- V8BC13H13Se16 (space group #143): r²SCAN atomic volume 14.3 Å³ per atom
- SnTeO4 (space group #63): r²SCAN+rVV10 ΔHf -1.43 eV/atom
- CaMg4Zn4P6 (space group #164), (01-13) surface plane: r²SCAN surface energy γ 0.58 J/m²
- CaAg2VO4 (space group #2), non-spin-polarized: r²SCAN+U atomic volume 14.8 Å³ per atom
- Y5Ni2 (space group #15), (11-1) surface plane, non-spin-polarized: r²SCAN work function φ 3.01 eV
- Mg2Mn2SnSb (space group #99): r²SCAN max. atomic moment 3.86 μB, saturation magnetic polarisation Js 0.00 T, magnitude of the spin polarisation P at the Fermi energy 0.00 %, energy gain of the FM state over the most stable alternative spin configuration -25 meV per magnetic atom
- W2MnB2 (space group #127): r²SCAN bulk modulus K 314 GPa
- Ba3VO5 (space group #140): r²SCAN+U (remark: the magnetic order is undecided) net magnetization 0.00 μ_B/atom
- YCu3O3 (space group Pnna): HSE calculated E_gap 2.95 eV
- Ti4NbAl (space group #51): r²SCAN ΔHf -0.18 eV/atom
- Fe2MnAl (space group #123): r²SCAN energy lowering from the most stable collinear to a spiral spin structure 0.0 meV per magnetic atom, twist rate of the spin spiral 0 ° per nm, angle away from parallel or antiparallel alignment for the spiral's nearest rotating spins 0.00 deg, relative reduction in the energy cost of a spin twist due to competing magnetic couplings 90 %
- chalcopyrite BeSiAs2 (space group I-42d), (102) surface: r²SCAN surface energy γ 1.05 J/m²
- GdInO2 (space group #164): r²SCAN (remark: the magnetic order is undecided) net magnetization 0.17 μ_B/atom
- PtAlCrSe4 (space group #156): r²SCAN+rVV10 (remark: the magnetic order is undecided) net magnetization 0.13 μ_B/atom
- ilmenite AgSbO3 (space group R-3): r²SCAN+rVV10 atomic volume 13.6 Å³ per atom; vs expt.: AgSbO3 (Fd-3m): volume 13.44 Å³/atom (298 K, diffraction)
- Sr2PtI2 (space group #164): r²SCAN+rVV10 net magnetization 0.00 μ_B/atom
- BaZr4Si2 (space group #41): r²SCAN ΔHf -0.63 eV/atom
- HfMn4Si3 (space group #63): r²SCAN max. atomic moment 2.95 μB, saturation magnetic polarisation Js 0.00 T, magnitude of the spin polarisation P at the Fermi energy 0.00 %, energy gain of the FM state over the most stable alternative spin configuration -29 meV per magnetic atom
- YCo2NiZn2 (space group #65): r²SCAN atomic volume 14.8 Å³ per atom
- InGe2 (space group P-3m1): r²SCAN theoretical density 5.83 g/cm³, atomization energy per atom 3.38 eV/atom, total density of states (TDOS) at EF 0.15 per eV per atom
- Sc2W (space group #129): r²SCAN theoretical density 6.92 g/cm³, decomposition energy ΔEd (compound minus competing phases) 69 meV per atom, atomization energy per atom 5.27 eV/atom, total density of states (TDOS) at EF 0.75 per eV per atom
- SrLaFe4Si4 (space group #123): r²SCAN atomic volume 17.4 Å³ per atom
- Au5O(BO3) (space group #15): r²SCAN ΔHf -0.53 eV/atom
- K2LiSb3O9 (space group P-3): r²SCAN ΔHf -1.73 eV/atom